1. TlGaSe2 [I4/mcm]: HSE06@PBE calculated Eg 0.96 eV [experimental value: TlGaSe2 (C2/c): band gap = 1.93 eV]
2. Sb4SeTe5, two-dimensional (2D) nanosheet, isotropic in-plane strain of +1%: PBE calculated Eg 0.45 eV
3. HgSnBr6, two-dimensional (2D) nanosheet: PBE+D3(BJ) calculated Eg 1.73 eV
4. TaMo3S8 [P-6m2, no. 187], +3% axial strain in the [0001] direction: PBE+D3(BJ) calculated Eg 0.00 eV
5. W4MoC5 [Cm, no. 8], external pressure of 10 GPa: r²SCAN calculated Eg 0.00 eV
6. AgBa3N [P63/mmc, no. 194]: HSE06 calculated Eg 0.00 eV
7. In2GaAlN4 [Ama2, no. 40]: PBE calculated Eg 0.72 eV
8. Mo2S3Se [P3m1]: PBE0@PBE calculated Eg 1.82 eV [experimental value: Mo2S3Se (alloy, P63/mmc): optical gap = 1.79 eV (1 layer, photoluminescence)]
9. Sr2OF2 [Cmmm, no. 65]: HSE06@PBE calculated Eg 4.48 eV
10. CrFeHgZn [P4mm, no. 99], external pressure of 4 GPa: PBE (remark: not the ground state) calculated Eg 0.00 eV
11. Sr2HfPbO6 [Amm2, no. 38]: PW91 calculated Eg 0.96 eV
12. In3AlB2N6 [P31m, no. 157]: PBE0 calculated Eg 2.79 eV
13. ZrSSe, two-dimensional (2D) nanosheet: PBEsol calculated Eg 0.80 eV
14. WMoSe4 [P-6m2], +1.5% biaxial strain in the (0001) plane: HSE06@PBE calculated Eg 1.18 eV [experimental value: Mo0.5W0.5Se2 (monolayer, P63/mmc): optical gap = 1.65 eV (monolayer, 12 K, photoluminescence)]
15. CsAuSe [Cmcm, no. 63], ε_biax = +1.5% in the (001) plane: PBE0@PBE calculated Eg 3.23 eV
16. rhombohedral MoS2: PBE+rVV10L calculated Eg 0.97 eV
17. SnGeO2 [Pmn21, no. 31]: r2SCAN+rVV10 calculated Eg 1.82 eV
18. CuAlCl4 [Cmmm], at 6 GPa: PBEsol calculated Eg 1.58 eV [experimental value: CuAlCl4 (P-42c) at ambient pressure: optical gap = 4.39 eV (powder, diffuse reflectance)]
19. IrCu4Al7 [Pmmm]: LDA calculated Eg 0.00 eV
20. Bi2SiO5 [Cmc21]: HSE06@PBE calculated Eg 3.95 eV
21. Ga2SeS, two-dimensional (2D) nanosheet: r²SCAN calculated Eg 2.65 eV
22. Pb2SSe [P4/nmm, no. 129]: GW (G0W0 from PBE) calculated Eg 0.60 eV [experimental value: PbS0.5Se0.5 (alloy, Fm-3m): band gap = 0.33 eV (300 K)]
23. GeSb2Te4 [I-4m2, no. 119], external pressure of 3 GPa: PBEsol calculated Eg 0.00 eV
24. Pb2TiTaO6 [P4/mmm, no. 123], +0.8% axial strain in the [110] direction: SCAN calculated Eg 0.00 eV